First-principles data

Task: estimate the MACE-MPA-0 (machine-learned potential) result for AlAs3In5Sb3 in P3m1.
Answer: shear modulus (Hill average) 19.18 GPa, Young's modulus (Hill average) 50.56 GPa, elastic constant C11 77.71 GPa, elastic constant C12 33.25 GPa, elastic constant C13 28.12 GPa and elastic constant C33 83.48 GPa

Q: What does HSEsol give for CZr2 in P-3m1 (in the unit cell of Ti2C)?
A: The density of states within about 0.2 eV of the Fermi level is 0.488 states/eV per atom and the mean Fermi velocity is 4.345 10⁵ m/s.

Task: estimate the HSE06 result for CoFe2 in P-3m1 (+2.4% biaxial strain parallel to (0001)).
Answer: density of states within about 0.2 eV of the Fermi level 0.334 states/eV per atom, spin polarisation near the Fermi level -33.42 % and largest spin moment on one atom 3.047 μB

Task: estimate the SevenNet-l3i5 (machine-learned potential) result for TiCo4Al3 in I4/mmm.
Answer: volume 12 Å³ per atom

Task: estimate the PET-OMAD-S (machine-learned potential) result for CInSc2Sn in P4/mmm.
Answer: shear modulus (Hill average) 53.75 GPa, Young's modulus (Hill average) 134.7 GPa, elastic constant C11 194.4 GPa, elastic constant C12 47.62 GPa, elastic constant C13 47.05 GPa and elastic constant C33 150.2 GPa

Task: estimate the rVV10 result for O4S in C2/c (remark: doubtful).
Answer: lattice constant b 4.281 Å and lattice constant c 8.828 Å

Q: What does MN15-L give for SnAs2Se2Te2 in I-4m2 (remark: doubtful)?
A: The density of states within about 0.2 eV of the Fermi level is 0.298 states/eV per atom.

Q: What does r2SCAN+rVV10 give for Ge5Te7 in C2/m (remark: doubtful)?
A: The density of states within about 0.4 eV of the Fermi level is 0.510 states/eV per atom.

Task: estimate the rev-vdW-DF2 result for S3SeZr2 in C2/m.
Answer: computed smallest direct gap 0.652 eV

Measurements on C (Fd-3m) find a volume of 5.67 Å³/atom (303 K, diffraction).
Task: estimate the rVV10 result for C in I4/mmm.
Answer: volume 8 Å³ per atom

Task: estimate the SG4 result for AuCd5Ga4 in R-3m (in the unit cell of AuZn5Ga4).
Answer: density of states within about 0.2 eV of the Fermi level 0.295 states/eV per atom

Task: estimate the PET-OMat-S (machine-learned potential) result for AuCaGa3 in I4mm.
Answer: bulk modulus 57 GPa

Q: What does PET-MAD-S 1.6 (machine-learned potential) give for F5Fr2Pt in P4/mmm?
A: The volume is 23 Å³ per atom.

Task: estimate the PBEsol result for Al2As2GaP in Imm2 ([100], [001] shear strain component = +2.25%).
Answer: lowest optical phonon at the zone centre (negative if imaginary) 90.37 cm⁻¹, mean electronic relative permittivity 10.12 and long-wavelength refractive index (mean over directions) 3.181

Q: What does PBEsol give for RuSi2V5 in P-4m2?
A: The lowest optical phonon at the zone centre (negative if imaginary) is 198.1 cm⁻¹.

Q: What does B3LYP give for O6Sr3W in Fm-3m (pressurized to 3 GPa)?
A: The computed band gap is 4.6 eV.